HSE06@PBE run on lead fluoride (PbF2) (space group P41212) finished: calculated smallest direct gap = 5.519 eV; vs measured: PbF2 (cubic, Fm-3m): band gap = 5.0 eV
B3LYP run on orthorhombic perovskite lanthanum scandate (100) surface, 5.8 Å slab finished: calculated smallest direct gap = 5.009 eV; vs measured: bulk LaScO3 (Pnma): band gap = 6.0 eV (onset of optical conductivity)
HSE06@PBE run on Ga3As2Sb (010) surface (space group Cc), 10.7 Å slab finished: calculated smallest direct gap = 1.398 eV
GGA-PBEsol run on InGaNAs (space group P3m1), (11-20) surface, 5.4 Å film finished: calculated smallest direct gap = 0.745 eV
r2SCAN meta-GGA run on ordered Sn0.5Ge0.5O2 (100) surface (space group P-421m), 9.2 Å slab finished: calculated smallest direct gap = 2.198 eV
GLLB-SC run on ordered W0.5Mo0.5Te2 (space group C2/m), two-dimensional crystal, 1L nanosheet finished: calculated smallest direct gap = 1.571 eV
HSEsol run on KO3Br (11-20) surface (space group R3m), 8.9 Å slab finished: calculated smallest direct gap = 5.741 eV
PBE0@PBE run on α-GeSe (space group Pnma) finished: calculated smallest direct gap = 2.050 eV; vs measured: smallest direct gap = 1.15 eV (single crystal, room-temperature absorption)
PBE0@PBE run on Mg4PBr5 (space group P-62m), (10-10) surface, 20.4 Å film finished: calculated smallest direct gap = 3.987 eV
HSE06@PBE run on ε-InSe (space group P-6m2), sheet, 1 layer finished: calculated smallest direct gap = 2.376 eV; vs measured: InSe (P-6m2): optical gap = 1.9 eV (film, 2 layers, 300 K, photoluminescence)
GGA-PBEsol run on Al2CS (11-20) surface (space group R3m), 5.1 Å slab (remark: doubtful: the gap is so narrow that the bands may be crossed or inverted) finished: calculated smallest direct gap = 0.017 eV
HSE06 hybrid DFT run on CuGaSTe (11-20) surface (space group R3m), 4.0 Å slab finished: calculated smallest direct gap = 2.659 eV
HSE06@PBE run on diamond (carbon) finished: calculated smallest direct gap = 6.934 eV; vs measured: smallest direct gap = 7.3 eV (diamond)
PBE0 run on ScCdInO4 (11-20) surface (space group R3m), 8.5 Å slab finished: calculated smallest direct gap = 3.886 eV
PBE+D3(BJ) run on TiSnS4 (space group C2/m), two-dimensional crystal, 1L nanosheet (remark: doubtful: the gap is so narrow that the bands may be crossed or inverted) finished: calculated smallest direct gap = 0.723 eV
HSE06@PBE run on orthorhombic stannous fluoride (001) surface, 12.4 Å slab (remark: doubtful: the cells may differ in a second way, such as a distortion that only some of them made, so their differences needn't come from the stated change) finished: calculated smallest direct gap = 4.924 eV